Compound	Symmetry	Case	Theory	Remark	Result	measured
MgHgZn₂TeSe₃	Cm, No. 8	-	HSE12s	-	calculated lowest direct band-gap energy E_dir 1.847 eV	-
NaScS₂	P6₃/mmc, No. 194	-	DFT-r2SCAN	-	hole effective mass mh* harmonically averaged over directions 0.537 m_0	-
Fe₂AgIn₃	P4/mmm, No. 123	-	DFT-HSE06	doubtful: it relaxed to a cell whose proportions differ from the given one's by over 8%	total magnetic moment per atom 0.88 μB/atom	-
C₂H₄N₂S₂	P2₁/c, No. 14	-	rVV10	doubtful	hole effective mass mh* harmonically averaged over directions 2.472 m_0	-
FeCu₂Ga₃	P4/mmm, No. 123	-	DFT (LDA)	-	heat of formation -0.10 eV/atom	-
NiCu₆	C2/m, No. 12	uniaxial [010] strain of -0.75%	SevenNet-l3i5 (machine-learned potential)	-	energy relative to the unstrained structure 0.258 meV/atom; axial stress under uniaxial loading (tensile positive) -0.948 GPa	-
K₂Zr₂O₅	C2/m, No. 12	-	B3LYP	-	calculated lowest direct band-gap energy E_dir 5.601 eV; median optical transition energy 10.39 eV	-
InSnTe	R-3m	-	rev-vdW-DF2	-	average volume per atom 36.8 Å³ per atom	-
Pt₂GaSn	Fdd2, No. 43	-	MACE-MPA-0 (machine-learned potential)	-	average volume per atom 19.0 Å³ per atom	-
VCo4Ga3	Cmcm	-	PET-OMat-S (machine-learned potential)	-	average volume per atom 12.0 Å³ per atom	-
A15 Nb₃Rh	-	-	BLYP	-	average volume per atom 17.9 Å³ per atom	volume = 16.73 Å³/atom (diffraction)
Sb3Se4	R-3m	-2.4% uniaxial strain along [11-20]	r2SCAN+D3(BJ)	-	average volume per atom 27.3 Å³ per atom	-
Ti₂BiAs	R3̄m, No. 166	-	PET-MAD-S 1.6 (machine-learned potential)	-	c44 56.14 GPa; VRH Poisson's ratio 0.287; speed of sound (longitudinal, polycrystalline) 4.357 km/s; vt (polycrystal) 2.382 km/s; elastic-constant Debye temperature TD 290.8 K	-
CoPtNi₂Si₄	Amm2, No. 38	Amm2 ordering, 60% unlike pairs	LAK	-	density of states N(E) averaged over approximately EF ± 0.4 eV 0.328 states/eV per atom	-
tin	Cmcm, No. 63	under biaxial strain of +3% in the (001) plane	GFN1-xTB (tight binding)	-	energy relative to the unstrained structure 15.38 meV/atom; half-trace of the in-plane stress tensor (compression negative) 2.152 GPa	-
Ru₇Pt	Fmm2, No. 42	uniaxial [010] strain of -2%	DFT-r2SCAN	-	longest Ru bond length in the first coordination shell 2.751 Å; average strain perpendicular to the loading direction 0.510 %	-